PET-OMAD-S+D3(BJ) (machine-learned potential) run on Li9Bi2Sb [Immm] finished: bulk modulus K = 35 GPa
PBEsol+D3(BJ) run on Si2CGe [P3m1] finished: calculated E_gap = 0.0 eV
r²SCAN run on α-cristobalite-like CO2 [P41212], Sb substituting for C, 25% Sb finished: cell parameter a = 4.220 Å, length of lattice vector c = 6.727 Å, mean distance between the dopant and its 4 nearest neighbours = 2.019 Å, change in cell volume per atom = 31.35 %
LDA run on CdI2-type GeI2 [P-3m1], sheet, 1 layer finished: electron affinity = 3.8 eV
PBE+D3(BJ) run on GaS [P63mc], neutral gallium interstitial, 48-atom cell finished: maximum host-atom displacement = 0.330 Å
PBEsol run on Zr8C3N5 [P1], neutral C vacancy (site 3 of 3), 32-atom cell, from the pure elements finished: formation enthalpy = 1.3 eV
r2SCAN+rVV10 run on L21 MnCo2Si finished: magnetization M = 1.2 Bohr magnetons per atom; vs experimental value: saturation moment per atom 1.195 μB (single crystal, 5 K, SQUID magnetometry)
PBEsol run on Ag [R-3m], gold at a substitutional site (site 1 of 2), 16.7% Au finished: DOS within ~0.4 eV of E_F = 0.270 states/eV per atom